DFT results

Q: What does rVV10 give for a 2D slab of monoclinic SbSeCl (space group P21/m) (1 layer thick)?
A: The ionization potential is 6.16 eV.

Task: estimate the DFT (PBEsol) result for the (110) surface of InAlAsSb (space group Pmn21) (15.0 Å film).
Answer: ionization potential 4.92 eV

Q: What does DFT (PBEsol) give for the (110) surface of Sc2CoGa (space group Fm-3m) (6.8 Å film) (remark: not the ground state)?
A: The surface energy is 1.49 J/m².

Task: estimate the hybrid DFT (HSE06) result for monoclinic MgZnGaPN4 (space group Pc).
Answer: hole mass (harmonic mean over directions) 1.262 m_e, shear modulus (Hill average) 101.7 GPa, Young's modulus (Hill average) 257.8 GPa, energy of mixing from Mg2GaPN4 and Zn2GaPN4 in the Pmn21 structure -5.081 meV/atom, Poisson's ratio (Hill average) 0.268 and longitudinal speed of sound in a polycrystal 8.223 km/s

Q: What does DFT (PBEsol) give for neutral Va_{C} in tetragonal Hf4CN3 (space group P4/mmm) (32-atom simulation cell, with respect to the elemental phases)?
A: The defect formation energy is 1.74 eV.

Q: What does r2SCAN-L give for Cd_{Pd} (site 2 of 3) in orthorhombic SrPd12 (space group Immm) (1 in every 24 substituted)?
A: The density of states within about 0.4 eV of the Fermi level is 1.236 states/eV per atom.

As measured, undoped RuSi (P213) has a band gap of 0.31 eV (activated resistivity).
Task: estimate the hybrid DFT (HSE06) result for Cl_{Si} in FeSi-type RuSi (space group P213) (1 in every 16 substituted).
Answer: calculated widest gap near the Fermi level 0.495 eV and calculated gap between filled and empty levels 0.000 eV

Q: What does TASK give for a (001)-oriented surface of monoclinic SrBiBS4 (space group C2/m) (slab thickness = 14.6 Å)?
A: The electron affinity is 3.35 eV.

Q: What does SevenNet-0 (machine-learned potential) give for trigonal NaSrGaF6 (space group P312)?
A: The elastic constant C44 is 33.71 GPa and the Poisson's ratio (Hill average) is 0.305.

Q: What does hybrid DFT (HSE06) give for a (110) thin film of IrCo2Al (≈7-Å-thick layer)?
A: The density of states within about 0.2 eV of the Fermi level is 0.293 states/eV per atom, the spin polarisation near the Fermi level is 6.05 % and the largest spin moment on one atom is 1.845 μB.

Q: What does BEEF-vdW give for Pd2Cu7Sn3 (space group Imm2)?
A: The density of states within about 0.4 eV of the Fermi level is 0.308 states/eV per atom.

Task: estimate the PBEsol+DMFT result for Ge_{Pb} in trigonal Ti6Pb2O (space group P-3m1) (1 in every 6 substituted).
Answer: largest lasting moment of a d shell in the paramagnet 0.317 μB and largest instantaneous moment of a d shell 1.676 μB